Simulation summary

Within B1WC, tetragonal Ag1 Cu1 F2 S2 Sr2 [P-4m2] is found to have a calculated lowest direct bandgap of 2.379 eV and a median optical transition energy E_med of 7.371 eV.
orthorhombic Ag2 Ge1 S3 [Cmc21] was studied in MS-B86bl, where its calculated lowest direct bandgap equals 0.984 eV. Experimentally, Ag2 Ge1 S3 (Cmc21) has a smallest direct gap of 2.13 eV (powder, UV-vis diffuse reflectance).
Within r2SCANh+SOC, trigonal mercury sulfide (HgS) [P3m1] is found to have a calculated lowest direct bandgap of 0.325 eV. In experiments on HgS (P3121), the band gap is 2.0 eV (red form).
Within r2SCAN+D3(BJ), trigonal Al1 Ga3 Se3 Te1 [P3m1] (+1.5% biaxial strain in the (0001) plane) is found to have a calculated lowest direct bandgap of 0.590 eV.
triclinic C11H7AuIN [P-1] was studied in HSE06+D3(BJ), where its calculated lowest direct bandgap equals 3.482 eV.
trigonal Be1 Cd5 Se4 Te2 [P3m1] was studied in hybrid DFT (HSE06), where its calculated lowest direct bandgap equals 1.002 eV.
Within hybrid DFT (HSE06), monoclinic Cd1 Pb4 Te5 [C2/m] (at 4.5 GPa) is found to have a calculated lowest direct bandgap of 1.233 eV.
orthorhombic Al1 In7 Sb8 [Amm2] (-3% uniaxial strain along [010], other dimensions held) was studied in hybrid DFT (HSE06), where its calculated lowest direct bandgap equals 0.567 eV, its strain energy equals 8.467 meV atom⁻¹ and its uniaxial stress (+ tensile, − compressive) equals -2.695 GPa.